DFT results

formula & symmetry & case & measured & theory & remark & result \\
\hline
θ-Al$_{2}$O$_{3}$ & - & Ga–vacancy pair moving on the Al sublattice, triply negative & - & RPA+ on r2SCAN's orbitals & this method missed its lab check & migration energy E$_{m}$ parallel to [0 1 0] 2.59 eV \\
Sb$_{4}$Se$_{3}$S$_{3}$ & No. 26 & neutral Se monovacancy (V$_\text{Se}$), 2a site (0, 0.38, 0.53), Se-rich conditions & - & r2SCAN+rVV10 & - & defect formation energy without geometry optimisation 1.96 eV; change in total magnetization 0.0 μ_B \\
CdSe & P63mc & Y on Cd's site, site 2a at 0 0 0 & - & r2SCAN+rVV10 with HSE06 band edges & - & transition level ε(+1/0) measured from the VBM 1.54 eV; transition level ε(+1/0) measured down from the CBM 0.02 eV \\
Sr$_{6}$SnO$_{8}$ & No. 225 & Li atom occupying a Sr lattice site (Li$_\text{Sr}$) & - & DD-RSH-CAM & further charges may be stable & transition level ε(+1/-1) measured from the VBM 2.25 eV; transition level ε(+1/-1) measured down from the CBM 3.44 eV \\
Ti$_{5}$Al$_{2}$C$_{3}$ MAX phase & - & neutral Al monovacancy (V$_\text{Al}$), at the Al-rich extreme & - & r2SCAN & - & defect formation energy without geometry optimisation 3.04 eV; change in total magnetization 0.0 μ_B \\
HgZn3Te4 & Pmn21 & Te on Zn's site, site 2a at 0 0.83 0.5 & - & HSE06 & - & transition level ε(+2/+1) measured from the VBM 0.16 eV; transition level ε(+2/+1) measured down from the CBM 1.48 eV; transition level ε(+1/0) measured from the VBM 0.36 eV; transition level ε(+1/0) measured down from the CBM 1.29 eV; transition level ε(0/-2) measured from the VBM 1.24 eV; transition level ε(0/-2) measured down from the CBM 0.41 eV \\
monoclinic ZnAs$_{2}$ & - & (110) face, outermost layer 2 Zn, subsurface As, from the bulk band edges & - & HSE06 & - & electron affinity (EA) 3.78 eV \\
Ba$_{2}$HfSe$_{2}$S$_{2}$ & No. 139 & Cr atom occupying a Hf lattice site (Cr$_\text{Hf}$) & - & r2SCAN+rVV10 with HSE06 band edges & further charges may be stable & emission FWHM at room temperature for electron capture in charge state 0 0.28 eV \\
chalcopyrite-ordered Ga$_{2}$SbAs & - & (101) face, outermost layer a half-occupied layer of Ga, subsurface Sb & - & r2SCAN+rVV10 & - & change in distance of the outermost Ga atoms from the slab midplane on relaxation -1.03 angstrom \\
Y$_{2}$SiSe & No. 141 & (101) face, outermost layer YSe, subsurface YSi & - & r2SCAN & - & electron work function 3.41 eV \\
half-Heusler ThRhSb & - & (111) face, outermost layer Sb, subsurface Rh & - & r2SCAN+rVV10 & - & electron work function 4.98 eV \\
Nb4Ni2N & Fd-3m & dilute Y solute & - & r2SCAN & it replaces Nb; with a chemical potential of -0.46 eV for the replaced atom & dissolution energy from the elemental solute 0.38 eV \\
SrCrF$_{6}$ & No. 12 & (010) face, outermost layer 2 F, subsurface SrCrF$_{2}$ & - & r2SCAN+U & - & on-site magnetic moment μ of the outermost Cr atoms 1.60 μ_B \\
L21 Co$_{2}$FeGa & - & - & saturation moment per atom 1.292 μB & r2SCAN & - & magnetic moment 1.29 μB per atom \\
InSiSe$_{3}$ & No. 162 & Br atom occupying a Se lattice site (Br$_\text{Se}$), under the most favorable growth conditions for the defect & - & r2SCAN+rVV10 with HSE06 band edges & further charges may be stable & E$_{form}$ at the VBM (q = +1) -0.63 eV; E$_{form}$ at the VBM (q = -1) 2.92 eV \\
Cu$_{2}$InBSe$_{4}$ & No. 82 & (101) face, outermost layer Se, subsurface B, from the bulk band edges & - & HSE06 & - & electron affinity (EA) 4.09 eV \\
In$_{2}$V$_{2}$O$_{7}$ & No. 8 & - & - & r2SCAN+U & - & distance to the convex hull 26 meV atom⁻¹; calculated density 5.02 g/cm³ \\
Ra$_{2}$B$_{5}$O$_{9}$I & No. 34 & O-on-I antisite (O$_\text{I}$), lattice site 2a (0 0 0.64), growth environment most favourable for its incorporation & - & r2SCAN with HSE06 band edges & - & E$_{form}$ at the VBM (q = 0) 2.03 eV; E$_{form}$ at the VBM (q = -1) 3.43 eV \\
Cs(NH3)NH2 & Pnma & Ca on Cs's site & - & r2SCAN with HSE06 band edges & - & number of unpaired electrons in the +1 charge state 0.00; number of unpaired electrons in the 0 charge state 1 \\
Si & - & Br migration by the interstitial mechanism, diamond-cubic, charge +1 & - & RPA+ on HSE06's orbitals & The program warned of excitonic_instability at the lowest form or on the highest hop, so an electronic state may not be the lowest; At the highest saddle the closed shell isn't the lowest electronic state; If the spin changes on the way, to 2 unpaired electrons, the barrier in r2SCAN in the smaller cell could be as low as 1.60 eV; HSE06's gap at that k-point is only 0.20 eV in one structure, and the RPA is unsure at small gaps; The program warned of excitonic_instability; not checked against measurements & 3D migration barrier 2.03 eV \\
Ba$_{2}$RhPdIn$_{6}$ & No. 71 & (101) face, outermost layer Pd, subsurface 2 In and, on the other side, outermost layer 2 In, subsurface In & - & r2SCAN & - & mean surface energy γ 0.71 J/m²; half the trace of the mean surface stress tensor (tensile positive) 0.0 N/m \\
MoTeO$_{6}$ & No. 148 & Tb atom occupying a Mo lattice site (Tb$_\text{Mo}$) & - & r2SCAN with HSE06 band edges & 4f levels left out & transition level ε(+3/+1) measured from the VBM 1.57 eV; transition level ε(+3/+1) measured down from the CBM 1.31 eV \\
orthorhombic MgSiN$_{2}$ & No. 33 & Li atom occupying a Mg lattice site (Li$_\text{Mg}$) & - & DD-RSH-CAM & further charges may be stable & transition level ε(0/-1) measured from the VBM 1.47 eV; transition level ε(0/-1) measured down from the CBM 4.98 eV \\
PdSe2O5 & C2/c & Cl on O's site, site 8f at 0.13 0.23 0.13 & - & r2SCAN+rVV10 with HSE06 band edges & - & number of unpaired electrons in the +1 charge state 0.00; number of unpaired electrons in the 0 charge state 1; number of unpaired electrons in the -1 charge state 0.00 \\